Computed values

Crystal & Space group & System & Theory & Result & experiment \\
\hline
KAu3Cd2 & Cmcm & (100) surface & r2SCAN meta-GGA & surface energy γ 0.6 J m⁻² & - \\
HgAg$_{2}$GeSeS$_{3}$ & Cm & - & G0W0 from r2SCAN, with spin-orbit coupling where it matters, at 300 K & valence-band density of states mass from G₀W₀ 1.45 m_e & - \\
Mn & Im$\bar{3}$m & - & OFR2 & volume 11 Å³/atom & Mn (I-43m): volume = 12.20 Å³/atom (diffraction) \\
InAgSeS & I2$_{1}$2$_{1}$2$_{1}$ & - & HSE06 with spin-orbit coupling where it matters, at 300 K & hole density-of-states effective mass (HSE06) 0.71 m_e & - \\
Sc3Ir2Cu & Cmmm & - & r2SCAN meta-GGA & shear modulus 61 GPa; Young modulus 160 GPa & - \\
Y$_{4}$As$_{3}$S & I4/mmm & - & phonons alone in r2SCAN, at 300 K & r2SCAN electron mean free path at 300 K 15.1 nm & - \\
kesterite-type ZnCu$_{2}$GeTe$_{4}$(121) & - & - & r2SCAN+rVV10 & surface energy γ 0.6 J m⁻² & - \\
intermetallic MnCo & Pm$\bar{3}$m & - & r2SCAN meta-GGA & volumetric mass density 8.20 g cm⁻³; electronic density of states at the Fermi level N(E$_{F}$) 0.72 per eV per atom & - \\
cadmium zinc sulfide CdZn$_{3}$S$_{4}$ & I$\bar{4}$2m & (102) face & r2SCAN+rVV10 & surface energy γ 0.7 J m⁻² & - \\
intermetallic Sc$_{4}$NiIr$_{2}$ & I4/mmm & - & r2SCAN meta-GGA & ΔH$_{f}$ -0.8 eV atom⁻¹ & - \\
strontium lanthanum oxide Sr$_{2}$La$_{2}$O$_{5}$ & Cmcm & - & HSE06 hybrid DFT & clamped-ion dielectric permittivity ε(∞) 3.65; lowest zone-centre optical mode frequency -10 1/cm; top of the phonon spectrum at Γ with the LO–TO correction applied 521 1/cm & - \\
Sb3Te2S8 & C2/m & - & r2SCAN+rVV10 & volume 27 Å³/atom & - \\